Simulation summary

monoclinic Ge8Li3N12Na (space group Cm, #8); GGA-PBEsol; CBM effective mass: 0.30 mₑ
PbSnO2 (space group P4mm), sheet, 3 layers; PBE0@PBE (remark: doubtful); electron affinity (EA): 4.66 eV
orthorhombic barium dihydride; PET-MAD-S 1.6 (machine-learned potential); atomic volume: 18.4 Å3/atom; vs experimental value: volume = 18.54 Å³/atom (diffraction)
tetragonal Co2Fe2NiPt (space group P4/mmm, #123), (110) surface plane, 6.1 Å thick; GGA-PBEsol (remark: doubtful: it includes the strain energy of another functional's geometry); surface energy: 2.56 J/m²
tetragonal ordered Hf0.5Zr0.5O2 (space group I41/a, #88), (110) surface plane, 3.6 Å thick; WC (remark: doubtful: it includes the strain energy of another functional's geometry); surface energy: 1.06 J/m²
tetragonal ordered Sc0.5Ga0.5N (space group P4/mmm, #123); GGA-PBEsol; DOS within ~0.4 eV of EF: 0.033 states/eV per atom
tetragonal LuNi2B2C (lutetium nickel borocarbide) (space group I4/mmm, #139); GGA-PBEsol; a: 3.432 Å; c lattice constant: 10.46 Å; vs experimental value: a = 3.463 Å (298 K)
monoclinic In3N6Sc2Y (space group C2/m, #12), (100) surface plane, 7.0 Å thick; r²SCAN; surface energy: 1.25 J/m²
TiSi2O6 (space group C222), neutral Si vacancy, 36-atom cell; r²SCAN; calculated widest DOS gap near the Fermi level EF: 3.003 eV; calculated HOMO-LUMO energy gap ΔEHL: 3.003 eV
rhombohedral MgSe2Sr (space group R-3m, #166), Ag-on-Sr substitution, in-plane biaxial strain of -1.5%, (0001) orientation (pseudocubic {111}), 1-in-7 substitution; GGA-PBEsol; a: 4.063 Å; c lattice constant: 20.16 Å; ⟨dNN⟩ (dopant site, 6-fold coordination): 2.891 Å; volume change per atom: -1.051 %
tetragonal Ru2TaTi (space group P4/mmm, #123), (110) surface plane, 4.3 Å thick; GGA-PBE (remark: doubtful); DOS within ~0.2 eV of EF: 0.824 states/eV per atom
cubic CdLu4Ni (space group F-43m, #216), neutral Lu-site vacancy (next to 3 Ni), vs. pure elements, 24 atoms/cell; SevenNet-l3i5+D3(BJ) (machine-learned potential); formation energy: 2.02 eV
rhombohedral As3Ga7P4 (space group R3, #146); GGA-PBE; calculated widest DOS gap near the Fermi level EF: 1.218 eV; calculated HOMO-LUMO energy gap ΔEHL: 1.218 eV
CsAlSO (space group Imma); r²SCAN (remark: doubtful: it includes the strain energy of another functional's geometry); ΔEf: -2.10 eV/atom
monoclinic BaN8Si4Sr3 (space group Cm, #8); GGA-PBEsol; density ρ: 4.620 g/cm3; ⟨dNN⟩: 1.953 Å; a: 11.10 Å; b: 5.528 Å; c lattice constant: 7.319 Å; lattice angle β of the conventional cell: 90.48 °
ZnSe (zinc monoselenide), thin film exposing the (10-10) face, approx. thickness 10 Å, Te instead of the outermost Se; r²SCAN; electron affinity (EA): 3.64 eV